Calculated properties

When cubic lead hafnate (started as Pmmm) is calculated with GGA-PBEsol, the volume is 13.9 Å³/atom. In experiments on PbHfO3 (Pbam), the volume is 14.10 Å³/atom (100 K, diffraction).
We ran GGA-PBEsol on RuCo2Ni (space group P4/mmm) (remark: not the ground state) and found that its density of states within about 0.2 eV of the Fermi level is 1.440 states/eV per atom, its mean Fermi velocity is 2.643 10⁵ m/s, its spin polarisation near the Fermi level is -33.10 %, its largest spin moment on one atom is 1.102 μB, its Drude plasma energy (mean over directions) is 6.074 eV and its Drude plasma energy (in the basal plane) is 6.466 eV.
When rhombohedral silver chromium disulfide (space group R3m, No. 160) (-2% biaxial strain in the (0001) plane) is calculated with GGA-PBEsol, the strain normal to the (0001) plane is 1.619 %.
We ran GW (G0W0 from LDA) on 2H-Si0.5Ge0.5 and found that its calculated band gap is 0.81 eV. Experimentally, Si0.5Ge0.5 (alloy, amorphous) has an optical gap of 1.45 eV (film, hydrogenated a-Si,Ge:H, about 50 at.% Ge, glow discharge, Tauc plot).
We ran PW91 on rhombohedral Li4Au2GaPb (space group R3m, No. 160) (-3% biaxial strain in the (10-10) plane) and found that its calculated band gap is 0.00 eV.
When trigonal GeMo3C3Sn (space group P3m1, No. 156) (at 20 GPa) is calculated with r2SCAN meta-GGA, the density of states within about 0.2 eV of the Fermi level is 0.507 states/eV per atom.
When cubic lanthanum gallate (space group Pm-3m, No. 221) (at 4 GPa) is calculated with HSE06@PBE, the calculated smallest direct gap is 5.337 eV. When LaGaO3 (Pnma) at ambient pressure is measured, the band gap is 4.4 eV.
When Sn3S2Se4 (space group P-3m1) is calculated with PET-OMat-S+D3(BJ) (machine-learned potential), the energy of formation is -0.43 eV/atom.